Simulation summary

1T-PtS₂, with the lattice vectors of PtSe₂ | LDA (remark: without LO-TO splitting) | ω_max(Γ): 307 cm-1; vs expt.: PtS2 (P-3m1): highest zone-centre phonon = 343 cm⁻¹ (film, Raman)
Fe2MnPdNi4 (Pmmm) | PET-OMat-S (machine-learned potential) (remark: not the ground state; without LO-TO splitting) | ω_max(Γ): 274 cm-1
MoSnS₂Se₂ (#187), +3% biaxial strain in (0001), no Poisson relaxation | rev-vdW-DF2 (remark: without LO-TO splitting) | ω_max(Γ): 339 cm-1
cubic CsO4Cl (F-43m), +3.6% biaxial strain in the (111) plane | PBE (remark: without LO-TO splitting) | ω_max(Γ): 1022 cm-1